Computed values

Calculations on AgAu3Se2 (R-3m) with PET-MAD-S 1.6 (machine-learned potential) yield a volume of 20.9 Å³/atom.
Calculations on NiAl7 (Cmmm) (-3% uniaxial strain along [100]) with PW91 yield a calculated band gap of 0.00 eV.
With GGA-PBEsol, we obtain for M'-yttrium tantalate (P2/c) ((100) plane strained biaxially by -0.5%) a volume of 12.0 Å³/atom. In experiments on unstrained YTaO4 (P2/c), the volume is 12.25 Å³/atom (diffraction).
With PW91, we obtain for NaO6ScSn2 (I-42m) (remark: doubtful: it includes the strain energy of another functional's geometry) an energy of formation of -1.92 eV/atom.
With GGA-PBE, we obtain for Ge2Pt3SiTi3 (P3m1) ((0001) plane strained biaxially by +0.5%) an energy relative to the unstrained cell of 0.799 meV/atom and a mean in-plane stress, positive in tension of 1.444 GPa.
With GGA-PBEsol, we obtain for GeO8Si2Sn (P2/m) (remark: doubtful: it includes the strain energy of another functional's geometry) an energy of formation of -2.15 eV/atom.
Calculations on As3GaIn2 (Imm2) with GGA-PBEsol yield a lowest optical phonon at the zone centre (negative if imaginary) of 51.27 cm⁻¹.
With PBE+D3(BJ), we obtain for SnS2 (Fd-3m) (+2.25% biaxial strain in the (001) plane) a calculated band gap of 0.94 eV. In experiments on SnS2 (P-3m1), the band gap is 2.28 eV (single crystal, p-type, halogen-free vapor transport, 5% excess sulfur).
Calculations on CeIr5 (P6/mmm) (at 5 gigapascals) with r2SCAN meta-GGA yield a lattice constant a of 5.224 Å, a lattice constant c of 4.317 Å, a density of 17.92 g/cm³, a mean distance to the nearest neighbour of 2.686 Å, a shortest distance from Ir to its first shell of neighbours of 2.612 Å and a longest distance from Ir to its first shell of neighbours of 2.633 Å. In the lab, CeIr5 (P6/mmm) at ambient pressure shows a = 5.282, c = 4.328 Å (diffraction).
Calculations on YBiAl2O6 (I-42m) with GGA-PBE yield a mean electron mass of 0.31 m_e.
With r2SCAN+rVV10, we obtain for Br2Cu2Se (Pmmm) (at 4 gigapascals) a density of states within about 0.2 eV of the Fermi level of 0.758 states/eV per atom.
With GGA-PBEsol, we obtain for BeS2SeZn2 (Imm2) (remark: without LO-TO splitting) a top optical phonon of 544 cm-1.
Calculations on TaSiC2 (P3m1) with GGA-PBEsol yield a volume of 12.2 Å³/atom.
With r2SCAN+rVV10, we obtain for AsB2Sb (P3m1) ((0001) plane strained biaxially by -2.4%) (remark: without LO-TO splitting) a top optical phonon of 701 cm-1.
With GGA-PBEsol, we obtain for Cd2HgTe3 (P3m1) a volume of 34.5 Å³/atom.
Calculations on InN3Sc2 (Immm) with GGA-PBE yield a bulk modulus of 179 GPa.
Calculations on yttrium platinum antimonide (F-43m) ((001) plane strained biaxially by +1%) with GGA-PBEsol yield a volume of 23.5 Å³/atom. Experiment gives unstrained YPtSb (F-43m) a volume of 23.05 Å³/atom (diffraction).
Calculations on S8TaW (P422) with r2SCAN meta-GGA yield a density of states within about 0.2 eV of the Fermi level of 0.220 states/eV per atom.
With GGA-PBEsol, we obtain for GaO3Sc (Cm) (lattice parameters set to GaAlO3 values) a mean electron mass of 0.43 m_e.
With r2SCAN meta-GGA, we obtain for CHfN4Zr4 (R3m) a density of states within about 0.2 eV of the Fermi level of 0.315 states/eV per atom.
Calculations on Ge2O6Ti (C2) ((001) plane strained biaxially by +1.5%) with PET-MAD-S 1.6 (machine-learned potential) yield a volume of 15.6 Å³/atom.
Calculations on TaWN2 (Pmm2) with LAK yield a density of states within about 0.4 eV of the Fermi level of 0.385 states/eV per atom.
Calculations on CdMg2O4Zn (P4mm) with r2SCAN meta-GGA (remark: without LO-TO splitting) yield a top optical phonon of 587 cm-1.
With DFT-LDA, we obtain for Cs2Cd2Sb2SeS5 (Cm) an energy of formation of -0.72 eV/atom.
Calculations on SeTeW (P63mc) ((0001) plane strained biaxially by +0.75%) with HSE06@PBE yield a calculated band gap of 1.03 eV.
Calculations on KO3RbSn2 (R-3m) with GGA-PBE yield a volume of 23.7 Å³/atom.
With GGA-PBE, we obtain for GaIn2O6Sc (R3) (remark: without LO-TO splitting) a top optical phonon of 609 cm-1.
Calculations on sodium bismuthate (R3c) (initial space group Cc) with DFT-LDA yield an energy relative to the R-3c structure of -15.48 meV/atom.
With HSE06@PBE, we obtain for MoO9W2 (Cmmm) a calculated band gap of 1.85 eV.
Calculations on MgO6Sn5 (P4mm) with PBE+D3(BJ) yield a lattice constant a of 3.864 Å, a lattice constant c of 13.94 Å, a density of 5.698 g/cm³, a mean distance to the nearest neighbour of 2.177 Å, a shortest distance from Sn to its first shell of neighbours of 2.227 Å and a longest distance from Sn to its first shell of neighbours of 2.268 Å.
Calculations on Co3Fe2Ni3 (Pmmm) ((001) plane strained biaxially by +1.5%) with GGA-PBEsol yield a volume of 10.7 Å³/atom.
With optB88-vdW, we obtain for alpha-silver(II) fluoride ((001) plane strained biaxially by +2%) a calculated band gap of 0.00 eV. Experimentally, unstrained AgF2 (alpha-AgF2, Pbca) has a band gap of 2.2 eV (ceramic, spectroscopic ellipsometry).